First-principles data

When monoclinic UGeSe$_4$ (P2/m, #10) is calculated with r²SCAN+rVV10, the V/N is 27.7 Å3/atom.
When tetragonal Pd$_9$Al$_2$Sn (P4/mmm, #123) is calculated with r2SCAN, the V/N is 15.0 Å3/atom.
When NbSb2 (C2/m) is measured, the volume is 22.25 Å³/atom (130 K, diffraction). We ran r2SCAN on monoclinic NbSb$_2$ (C2/m, #12) and found that its V/N is 22.9 Å3/atom.
When triclinic LiI$_7$ (P$\bar{1}$, #2) is calculated with r²SCAN+rVV10, the V/N is 41.2 Å3/atom.
We ran r²SCAN+rVV10 on monoclinic RbBeSnBr$_5$ (C2/c, #15) and found that its V/N is 33.2 Å3/atom.
We ran r2SCAN on orthorhombic Y$_2$Cu$_4$Zn$_5$ (Immm, #71) and found that its V/N is 16.4 Å3/atom.
When rhombohedral CoTeBr (R3m, #160) is calculated with r²SCAN+rVV10, the V/N is 23.3 Å3/atom.
When monoclinic LaPN$_2$ (C2/c, #15) is calculated with r2SCAN, the V/N is 17.5 Å3/atom.
In experiments on LuCu3Fe4O12 (Im-3), the volume is 9.74 Å³/atom (300 K, diffraction). When A-site-ordered perovskite LuCu$_3$Fe$_4$O$_{12}$ is calculated with r²SCAN+U, the V/N is 9.9 Å3/atom.
When orthorhombic CrMnP$_2$ (Pmc2$_1$, #26) is calculated with r2SCAN, the V/N is 14.0 Å3/atom.
When monoclinic SrMg$_9$In$_3$ (C2/m, #12) is calculated with r2SCAN, the V/N is 24.5 Å3/atom.
We ran r²SCAN+rVV10 on orthorhombic Cs$_2$MnTiTe$_4$ (Fddd, #70) and found that its V/N is 40.2 Å3/atom.
We ran r2SCAN on Hf3Pd3Sb4 (I-43d) and found that its V/N is 20.6 Å3/atom.
We ran r2SCAN on monoclinic Na$_2$CdSnO$_4$ (P2/m, #10) and found that its V/N is 12.5 Å3/atom.
When monoclinic Ti$_4$TaIr (C2/m, #12) is calculated with r2SCAN, the V/N is 16.3 Å3/atom.
When triclinic TlAgMnCl$_5$ (P$\bar{1}$, #2) is calculated with r²SCAN+U+rVV10, the V/N is 24.5 Å3/atom.
When orthorhombic Y$_3$RhZn$_2$ (Cmmm, #65) is calculated with r2SCAN, the V/N is 21.6 Å3/atom.
When tetragonal BaPdAuGaSn (P4/nmm, #129) is calculated with r2SCAN, the V/N is 23.6 Å3/atom.
We ran r2SCAN on tetragonal Ti$_2$Pd$_3$Zn (P4mm, #99) and found that its V/N is 15.1 Å3/atom.
When tetragonal Ti$_9$ZnBi$_2$ (P4/mmm, #123) is calculated with r2SCAN, the V/N is 18.0 Å3/atom.
When rhombohedral Y$_3$TiFe$_8$ (R3m, #160) is calculated with r2SCAN, the V/N is 15.8 Å3/atom.
When tetragonal LaRh$_2$PtB (P4/mmm, #123) is calculated with r2SCAN, the V/N is 15.9 Å3/atom.
When tetragonal Mg$_2$Ir$_2$PdZn$_5$ (P4/mbm, #127) is calculated with r2SCAN, the V/N is 15.7 Å3/atom.
When tetragonal Zr$_2$Ni$_2$Ga (P4/mbm, #127) is calculated with r2SCAN, the V/N is 16.1 Å3/atom.